Relaxed structures from a DFT study of interstitial Ti in NbO2 (I41/a)

They can include metastable forms and reference structures, such as a clean host or a free molecule. Learned potentials proposed many of the starting structures, and made any amorphous part.

A periodic cell (32 Nb, 64 O and 1 Ti atoms, charge +2), relaxed in DD-RSH-CAM with forces of up to 0.15 eV/Å left:
97
Lattice="-6.8629 -6.8629 -2.9952 -6.8629 6.8629 -2.9952 0 0 -11.981" pbc="T T T"
Nb -11.981 -1.651 -16.635
O -12.234 0.453 -16.573
Nb -8.738 -1.665 -15.156
O -7.229 -4.956 -15.045
O -10.231 1.659 -15.038
O -7.052 1.748 -14.991
Nb -8.789 4.748 -14.981
O -10.634 -1.639 -14.925
Nb -5.152 -1.859 -13.699
Nb -8.649 1.853 -13.707
O -8.558 -0.232 -13.546
Nb -8.607 -5.089 -13.432
O -8.617 -3.024 -13.439
O -5.053 0.173 -13.447
O -12.105 0.258 -13.431
O -5.066 3.154 -13.436
O -5.214 -3.81 -13.284
O -8.658 3.78 -13.281
Nb -8.455 -1.568 -12.183
Nb -5.391 1.663 -12.156
O -7.261 -5.132 -12.034
O -10.444 -1.646 -11.955
O -2.952 1.641 -12.017
O -9.992 1.673 -12.026
O -7.237 1.684 -12.023
O -6.525 5.137 -11.97
O -3.788 -1.813 -11.935
O -6.546 -1.653 -11.943
Nb -11.901 1.697 -11.812
Nb -8.415 5.177 -11.79
Nb -5.265 -5.201 -11.731
O -8.563 -3.018 -10.684
O -5.105 3.04 -10.666
O -1.502 -0.407 -10.615
O -5.196 -3.78 -10.504
O -8.568 -0.351 -10.497
O -12.042 0.171 -10.491
O -5.149 0.389 -10.463
O -8.62 3.632 -10.531
Nb -8.636 -4.979 -10.267
Nb -5.172 -1.505 -10.328
Nb -8.648 1.581 -10.336
Nb -5.149 5 -10.263
O -7.047 -5.084 -9.032
Nb -8.718 -2.054 -8.995
O -10.57 -1.78 -8.972
O -6.656 -1.737 -8.978
O -3.647 -1.622 -9.037
O -7.103 1.777 -9.02
O -3.186 1.827 -8.988
O -6.739 5.098 -8.951
O -10.128 1.639 -8.909
Nb -5.089 2.062 -8.948
Nb -8.596 -5.003 -7.739
Nb -5.155 4.996 -7.703
Nb -5.137 -1.535 -7.635
Nb -8.574 1.543 -7.633
O -5.149 -3.627 -7.468
O -8.572 -0.328 -7.522
O -1.739 -0.149 -7.501
O -5.203 0.411 -7.481
O -8.577 3.755 -7.503
O -12.233 0.4 -7.363
O -8.566 -3.054 -7.314
Nb -12.012 -1.71 -7.311
O -5.196 3.05 -7.26
Nb -8.437 5.181 -6.272
Nb -5.255 -5.163 -6.209
Nb -1.87 -1.682 -6.173
O -7.225 -5.162 -5.994
O -10.488 -1.657 -6.03
O -6.535 -1.652 -5.989
O -3.786 -1.667 -5.958
O -7.222 1.707 -6.016
O -3.328 1.666 -6.001
O -10.004 1.837 -6.031
O -6.539 5.138 -5.956
Nb -8.424 -1.645 -5.786
Nb -5.308 1.621 -5.772
O -5.169 -3.773 -4.692
O -8.622 3.823 -4.713
O -1.674 -0.231 -4.554
O -8.625 -3.202 -4.513
O -8.619 -0.132 -4.488
O -5.146 3.033 -4.474
O -5.213 0.267 -4.42
Nb -5.142 -1.835 -4.266
Nb -8.617 1.879 -4.289
Nb -4.976 -4.736 -2.997
O -3.53 -1.63 -2.964
O -3.08 1.667 -2.963
O -6.721 4.798 -2.977
Ti -6.798 6.788 -2.966
O -6.723 -1.73 -2.949
Nb -5.134 1.664 -2.8
Nb -1.758 1.665 -1.58
O -1.503 -0.372 -1.393

A periodic cell (32 Nb, 64 O and 1 Ti atoms, charge +1, net moment 1 μB), relaxed in DD-RSH-CAM with forces of up to 0.18 eV/Å left:
97
Lattice="-6.8629 -6.8629 -2.9952 -6.8629 6.8629 -2.9952 0 0 -11.981" pbc="T T T"
O -12.058 0.186 -16.47
O -10.605 -1.679 -15.028
Nb -8.691 4.792 -14.98
O -10.166 1.727 -14.948
O -6.997 1.763 -14.932
Nb -8.726 -1.696 -14.827
Nb -5.138 -1.587 -13.68
Nb -8.593 1.876 -13.697
Nb -5.13 5.023 -13.664
O -8.534 -3.224 -13.489
O -8.536 -0.169 -13.514
O -12.011 0.323 -13.519
O -5.159 -3.601 -13.447
O -5.12 0.331 -13.436
O -5.121 3.104 -13.45
Nb -11.978 -1.573 -13.314
O -8.577 3.831 -13.274
Nb -5.281 -5.165 -12.168
Nb -8.404 -1.697 -12.224
O -7.2 -5.163 -11.959
O -6.492 -1.701 -11.975
O -3.716 -1.738 -11.964
O -10.442 -1.643 -11.954
O -9.981 1.69 -11.986
O -3.194 1.679 -11.974
O -7.198 1.767 -11.961
O -6.526 5.176 -12.021
Nb -5.312 1.736 -11.872
Nb -11.886 1.645 -11.809
Nb -8.396 5.237 -11.78
O -8.633 -3.084 -10.704
Nb -1.666 1.532 -10.66
O -5.105 3.304 -10.639
O -1.681 -0.393 -10.465
O -8.582 3.812 -10.511
O -5.115 -3.789 -10.45
Nb -5.093 -1.926 -10.37
O -8.427 -0.375 -10.393
O -12.016 0.157 -10.371
O -5.402 0.249 -10.354
Nb -8.576 -5.01 -10.27
Nb -8.62 1.679 -10.307
Nb -4.926 1.881 -9.163
O -7.013 -5.138 -9.017
Nb -8.802 -2.162 -8.988
O -6.69 -1.989 -9.021
O -10.635 -1.801 -8.981
O -3.617 -1.682 -9.024
Ti -7.018 0.015 -8.985
O -10.124 1.694 -8.952
O -3.07 1.68 -9.023
O -7.014 1.992 -9.019
O -6.669 5.174 -9.05
Nb -8.616 -5.002 -7.718
Nb -5.113 -1.685 -7.668
O -5.388 0.317 -7.678
Nb -8.607 1.676 -7.655
Nb -5.147 5.054 -7.699
O -8.398 -0.456 -7.583
O -5.132 -3.663 -7.477
O -1.701 -0.259 -7.469
O -12.034 0.326 -7.505
O -5.124 3.139 -7.487
O -8.59 3.697 -7.507
O -8.643 -3.065 -7.27
Nb -12.017 -1.577 -7.326
Nb -8.418 5.198 -6.231
Nb -5.319 -5.158 -6.137
O -3.771 -1.682 -6.058
O -3.345 1.66 -6.104
O -7.223 -5.141 -5.997
O -6.525 -1.715 -6.031
O -10.476 -1.64 -6.029
O -9.993 1.676 -5.992
O -7.224 1.714 -6.014
O -6.537 5.152 -6.003
Nb -8.408 -1.674 -5.755
Nb -1.862 -1.67 -5.847
Nb -11.878 1.727 -5.832
Nb -5.3 1.726 -5.826
O -8.601 3.805 -4.691
O -5.168 0.183 -4.557
O -5.135 -3.743 -4.527
O -8.541 -3.079 -4.515
O -8.544 -0.264 -4.472
O -1.737 -0.156 -4.54
O -5.158 3.241 -4.545
Nb -5.134 -1.835 -4.332
Nb -8.585 1.861 -4.279
Nb -5.029 1.707 -3.182
O -7.067 -5.143 -3.09
O -6.654 -1.699 -3.042
O -3.617 -1.677 -2.991
O -3.114 1.717 -2.97
O -6.686 5.093 -3.005
O -1.711 -0.38 -1.481
Nb -1.731 1.498 -1.37

A periodic cell (32 Nb, 64 O and 1 Ti atoms), relaxed in DD-RSH-CAM with forces of up to 0.12 eV/Å left:
97
Lattice="-6.8629 -6.8629 -2.9952 -6.8629 6.8629 -2.9952 0 0 -11.981" pbc="T T T"
O -11.989 0.172 -16.487
O -6.998 -5.086 -15.019
Nb -8.702 -2.058 -14.991
O -10.561 -1.779 -14.958
O -7.064 1.756 -14.995
O -10.081 1.631 -14.93
Nb -8.573 -5.006 -13.707
Nb -5.121 4.996 -13.7
Nb -5.128 -1.518 -13.622
Nb -8.549 1.526 -13.641
O -5.111 -3.622 -13.463
O -8.555 -0.357 -13.509
O -5.173 0.396 -13.474
O -8.554 3.756 -13.477
O -12.186 0.401 -13.364
O -8.555 -3.051 -13.301
Nb -12.026 -1.648 -13.312
O -5.165 3.037 -13.277
Nb -5.285 -5.153 -12.209
Nb -8.422 5.191 -12.245
Nb -1.853 -1.696 -12.145
O -7.179 -5.159 -12.004
O -10.511 -1.656 -12.003
O -6.524 -1.669 -11.968
Ti -13.716 0.003 -11.982
O -7.179 1.692 -12.016
O -3.307 1.672 -12.003
O -9.947 1.804 -12.022
O -6.513 5.144 -11.965
O -3.767 -1.667 -11.949
Nb -8.423 -1.666 -11.769
Nb -5.272 1.647 -11.736
O -5.09 -3.769 -10.693
O -8.589 3.802 -10.7
Nb -12.009 -1.626 -10.627
O -12.21 0.447 -10.582
O -8.612 -3.187 -10.516
O -1.647 -0.251 -10.542
O -8.6 -0.156 -10.476
O -5.128 3.085 -10.488
O -5.177 0.25 -10.423
Nb -5.125 -1.836 -10.258
Nb -8.569 1.862 -10.262
Nb -8.729 -1.677 -9.156
O -7.029 -4.818 -9.009
Nb -4.934 -4.716 -8.982
O -6.713 -1.737 -8.962
O -10.19 1.643 -9.027
O -6.994 1.744 -9.013
O -3.066 1.661 -9.026
Nb -8.773 4.723 -8.993
O -6.678 4.825 -8.966
O -10.641 -1.654 -8.948
O -3.516 -1.636 -8.947
Nb -4.978 1.684 -8.818
Nb -5.138 -1.855 -7.713
Nb -8.582 1.843 -7.716
O -8.53 -0.243 -7.551
O -8.578 -3.078 -7.487
O -5.106 0.163 -7.498
O -5.094 3.194 -7.458
O -1.497 -0.44 -7.392
O -12.06 0.258 -7.432
O -5.118 -3.795 -7.274
Nb -1.698 1.632 -7.347
O -8.617 3.776 -7.282
Nb -8.435 -1.64 -6.239
Nb -5.284 1.673 -6.205
O -7.194 -5.138 -6.01
O -3.76 -1.797 -5.952
O -10.4 -1.665 -5.972
O -6.527 -1.686 -5.958
O -9.94 1.673 -6.025
O -7.183 1.676 -6.006
O -3.196 1.663 -5.972
O -6.528 5.165 -5.971
Nb -11.854 1.702 -5.83
Nb -8.422 5.159 -5.766
Nb -5.284 -5.184 -5.73
O -8.542 -3.03 -4.698
Nb -1.68 1.655 -4.663
O -5.151 3.057 -4.674
O -1.52 -0.394 -4.61
O -5.153 -3.749 -4.497
O -8.534 -0.389 -4.501
O -5.152 0.364 -4.466
O -8.596 3.629 -4.512
Nb -8.579 1.525 -4.352
Nb -8.586 -4.989 -4.275
Nb -5.157 -1.519 -4.334
Nb -5.134 5.012 -4.268
O -6.643 -1.749 -2.98
O -3.626 -1.625 -3.044
O -3.146 1.786 -3.017
Nb -5.005 2.065 -2.983
O -6.709 5.093 -2.955
O -1.718 -0.165 -1.487

A periodic cell (32 Nb, 64 O and 1 Ti atoms, charge +3, net moment 1 μB), relaxed in DD-RSH-CAM with forces of up to 0.13 eV/Å left:
97
Lattice="-6.8629 -6.8629 -2.9952 -6.8629 6.8629 -2.9952 0 0 -11.981" pbc="T T T"
Nb -11.996 -1.68 -16.625
O -12.232 0.431 -16.595
Nb -8.749 -1.668 -15.141
O -10.226 1.663 -15.043
O -7.031 1.729 -14.986
Nb -8.796 4.716 -15.004
O -7.269 -4.971 -14.915
O -10.642 -1.651 -14.934
Nb -5.153 -1.834 -13.669
Nb -8.632 1.857 -13.707
O -8.594 -3.078 -13.456
O -8.552 -0.234 -13.535
O -5.075 0.162 -13.413
O -12.099 0.279 -13.446
O -5.066 3.144 -13.441
O -5.187 -3.798 -13.331
O -8.654 3.782 -13.283
Nb -8.461 -1.595 -12.199
Nb -5.374 1.663 -12.152
O -7.255 -5.13 -12.029
O -10.443 -1.673 -11.973
O -6.547 -1.664 -11.957
O -2.971 1.644 -11.982
O -9.984 1.677 -12.027
O -7.223 1.693 -12.019
O -6.539 5.159 -11.976
O -3.797 -1.815 -11.94
Nb -11.897 1.711 -11.813
Nb -8.437 5.173 -11.767
Nb -5.269 -5.181 -11.737
O -8.562 -3.019 -10.678
O -5.108 3.053 -10.67
O -1.527 -0.305 -10.599
O -5.198 -3.758 -10.513
O -8.564 -0.354 -10.509
O -12.033 0.188 -10.491
O -5.153 0.398 -10.468
O -8.625 3.624 -10.515
Nb -8.65 1.568 -10.354
Nb -1.782 1.723 -10.428
Nb -5.173 -1.511 -10.327
Nb -5.164 5.019 -10.271
Nb -8.615 -4.98 -10.25
O -3.645 -1.61 -9.054
O -7.044 -5.085 -9.017
Nb -8.723 -2.044 -8.993
O -10.572 -1.776 -8.978
O -6.648 -1.732 -8.98
O -7.088 1.778 -9.032
O -3.152 1.805 -9.043
Nb -5.132 2.067 -8.963
O -10.122 1.653 -8.902
O -6.749 5.114 -8.941
Nb -8.61 -4.996 -7.717
Nb -5.152 5.012 -7.714
Nb -5.138 -1.509 -7.637
Nb -8.56 1.551 -7.63
O -5.137 -3.616 -7.472
O -8.566 -0.32 -7.54
O -1.76 -0.147 -7.478
O -5.186 0.428 -7.508
O -8.581 3.773 -7.477
O -8.568 -3.04 -7.31
Nb -12.015 -1.703 -7.294
O -12.219 0.408 -7.344
O -5.182 3.051 -7.283
Nb -5.239 -5.142 -6.213
Nb -1.866 -1.688 -6.17
Nb -8.41 5.201 -6.236
O -7.214 -5.159 -5.997
O -10.498 -1.646 -6.014
O -6.526 -1.646 -5.991
O -7.209 1.712 -6.03
O -3.327 1.684 -6.006
O -9.983 1.79 -6.03
O -6.528 5.141 -5.97
O -3.801 -1.683 -5.95
Nb -8.432 -1.638 -5.783
Nb -5.293 1.654 -5.763
O -8.651 3.795 -4.726
O -5.201 -3.766 -4.635
O -8.618 -3.161 -4.53
O -1.695 -0.257 -4.531
O -8.613 -0.142 -4.477
O -5.219 0.241 -4.454
O -5.162 3.056 -4.472
Nb -5.147 -1.8 -4.305
Nb -8.596 1.86 -4.277
Nb -4.948 -4.842 -2.998
O -6.69 -1.711 -2.956
O -3.598 -1.633 -2.966
O -3.112 1.647 -3.023
Ti -6.832 6.779 -3.011
O -6.733 4.79 -2.941
Nb -5.077 1.648 -2.825
Nb -1.722 1.698 -1.569
O -1.498 -0.466 -1.393

A periodic cell (32 Nb and 64 O atoms), relaxed in HSE06 with forces of up to 0.14 eV/Å left:
96
Lattice="-6.8629 -6.8629 -2.9952 -6.8629 6.8629 -2.9952 0 0 -11.981" pbc="T T T"
Nb -11.999 -1.512 -16.615
O -12.038 0.412 -16.462
Nb -8.737 -1.709 -15.135
O -7.073 -5.108 -14.985
O -10.187 1.684 -14.982
O -7.001 1.773 -15.015
Nb -8.702 4.801 -14.994
O -10.652 -1.682 -14.927
Nb -5.126 -1.869 -13.698
Nb -8.577 1.869 -13.711
O -8.56 -3.114 -13.476
O -8.529 -0.244 -13.55
O -5.119 0.171 -13.503
O -5.13 3.255 -13.456
O -12.052 0.252 -13.4
O -5.182 -3.82 -13.261
O -8.539 3.81 -13.291
Nb -8.427 -1.652 -12.246
Nb -5.297 1.7 -12.21
O -7.205 -5.171 -12.001
O -3.71 -1.792 -11.953
O -10.395 -1.675 -11.966
O -6.515 -1.682 -11.953
O -9.93 1.693 -12.022
O -7.19 1.667 -11.988
O -6.531 5.21 -11.967
O -3.222 1.678 -11.948
Nb -11.845 1.718 -11.814
Nb -5.295 -5.197 -11.707
Nb -8.422 5.18 -11.747
O -8.535 -3.035 -10.694
O -5.182 3.065 -10.663
Nb -1.71 1.523 -10.633
O -5.162 -3.738 -10.479
O -8.545 -0.401 -10.496
O -1.717 -0.359 -10.502
O -11.976 0.171 -10.505
O -5.144 0.37 -10.46
O -8.59 3.62 -10.504
Nb -8.597 -4.983 -10.257
Nb -5.149 -1.512 -10.326
Nb -8.584 1.52 -10.333
Nb -5.143 5.004 -10.245
O -6.997 -5.093 -9.026
Nb -8.702 -2.07 -8.999
O -10.574 -1.792 -8.958
O -6.655 -1.74 -8.971
O -3.637 -1.669 -9.011
O -10.083 1.679 -8.955
O -7.068 1.75 -8.994
O -3.15 1.802 -9.006
Nb -5.021 2.081 -8.965
O -6.722 5.104 -8.94
Nb -8.578 -4.995 -7.722
Nb -5.126 4.993 -7.707
Nb -5.137 -1.51 -7.631
Nb -8.573 1.519 -7.64
O -5.131 -3.61 -7.46
O -8.579 -0.361 -7.504
O -1.746 -0.159 -7.459
O -12.005 0.371 -7.462
O -5.177 0.409 -7.471
O -8.56 3.749 -7.486
O -8.541 -3.055 -7.302
Nb -12.012 -1.511 -7.33
O -5.188 3.045 -7.27
Nb -8.426 5.207 -6.258
Nb -5.299 -5.168 -6.217
Nb -1.873 -1.708 -6.152
O -7.19 -5.199 -5.999
O -10.501 -1.669 -6.017
O -6.533 -1.658 -5.976
O -7.208 1.691 -6.013
O -3.329 1.684 -5.998
O -10.011 1.801 -6.012
O -6.515 5.183 -5.962
O -3.789 -1.683 -5.943
Nb -8.426 -1.691 -5.755
Nb -5.298 1.664 -5.717
O -5.181 -3.799 -4.673
O -8.537 3.83 -4.704
O -1.668 -0.242 -4.566
O -8.596 -3.247 -4.511
O -8.607 -0.162 -4.463
O -5.163 3.125 -4.49
O -5.193 0.252 -4.417
Nb -5.144 -1.858 -4.255
Nb -8.596 1.88 -4.267
Nb -5.02 -4.787 -2.973
O -6.724 -1.765 -2.952
O -3.532 -1.674 -2.981
O -3.071 1.691 -3.041
O -6.65 5.119 -2.98
Nb -4.986 1.718 -2.831
O -1.685 -0.401 -1.503
Nb -1.722 1.526 -1.35

A periodic cell (32 Nb and 64 O atoms), relaxed in DD-RSH-CAM with forces of up to 0.14 eV/Å left:
96
Lattice="-6.8629 -6.8629 -2.9952 -6.8629 6.8629 -2.9952 0 0 -11.981" pbc="T T T"
Nb -12.001 -1.513 -16.615
O -12.035 0.411 -16.462
Nb -8.736 -1.702 -15.131
O -7.079 -5.102 -14.98
O -10.18 1.695 -14.98
O -7.007 1.779 -15.01
Nb -8.705 4.817 -14.99
O -10.65 -1.678 -14.932
Nb -5.129 -1.856 -13.701
Nb -8.576 1.871 -13.705
O -8.558 -3.093 -13.47
O -8.531 -0.248 -13.541
O -5.119 0.182 -13.504
O -5.129 3.256 -13.459
O -12.052 0.267 -13.407
O -5.176 -3.816 -13.275
O -8.542 3.817 -13.298
Nb -8.431 -1.647 -12.234
Nb -5.294 1.709 -12.209
O -7.201 -5.163 -12.001
O -3.708 -1.787 -11.951
O -10.402 -1.673 -11.966
O -6.521 -1.677 -11.952
O -9.934 1.702 -12.017
O -7.183 1.677 -11.987
O -6.538 5.213 -11.967
O -3.215 1.686 -11.943
Nb -11.846 1.722 -11.816
Nb -5.291 -5.19 -11.718
Nb -8.426 5.182 -11.747
O -8.541 -3.028 -10.68
O -5.179 3.07 -10.655
Nb -1.709 1.528 -10.63
O -5.165 -3.747 -10.484
O -8.548 -0.386 -10.496
O -1.717 -0.346 -10.5
O -11.976 0.182 -10.505
O -5.145 0.369 -10.462
O -8.591 3.632 -10.501
Nb -8.596 -4.983 -10.252
Nb -5.152 -1.503 -10.328
Nb -8.583 1.531 -10.332
Nb -5.145 5.015 -10.25
O -7.003 -5.088 -9.02
Nb -8.704 -2.056 -8.994
O -10.571 -1.787 -8.957
O -6.651 -1.735 -8.974
O -3.645 -1.664 -9.014
O -10.076 1.687 -8.951
O -7.074 1.757 -8.989
O -3.153 1.809 -9.006
Nb -5.02 2.079 -8.968
O -6.717 5.11 -8.944
Nb -8.577 -4.994 -7.716
Nb -5.128 5.006 -7.709
Nb -5.138 -1.51 -7.631
Nb -8.572 1.523 -7.636
O -5.131 -3.61 -7.462
O -8.579 -0.349 -7.501
O -1.746 -0.158 -7.458
O -12.006 0.37 -7.462
O -5.175 0.407 -7.469
O -8.558 3.77 -7.48
O -8.544 -3.049 -7.308
Nb -12.015 -1.504 -7.331
O -5.183 3.05 -7.282
Nb -5.295 -5.159 -6.216
Nb -8.429 5.212 -6.245
Nb -1.872 -1.7 -6.149
O -7.183 -5.19 -5.998
O -10.509 -1.664 -6.02
O -6.54 -1.656 -5.976
O -7.203 1.698 -6.013
O -3.322 1.695 -5.997
O -10.013 1.808 -6.012
O -6.52 5.188 -5.96
O -3.786 -1.679 -5.947
Nb -8.431 -1.688 -5.755
Nb -5.294 1.67 -5.728
O -5.179 -3.794 -4.666
O -8.543 3.838 -4.69
O -1.67 -0.245 -4.556
O -8.597 -3.236 -4.507
O -8.608 -0.161 -4.461
O -5.165 3.116 -4.495
O -5.192 0.268 -4.424
Nb -5.145 -1.848 -4.259
Nb -8.594 1.879 -4.263
Nb -5.017 -4.792 -2.974
O -6.719 -1.759 -2.957
O -3.54 -1.673 -2.981
O -3.075 1.699 -3.036
O -6.645 5.124 -2.983
Nb -4.987 1.722 -2.833
O -1.689 -0.387 -1.501
Nb -1.722 1.538 -1.348
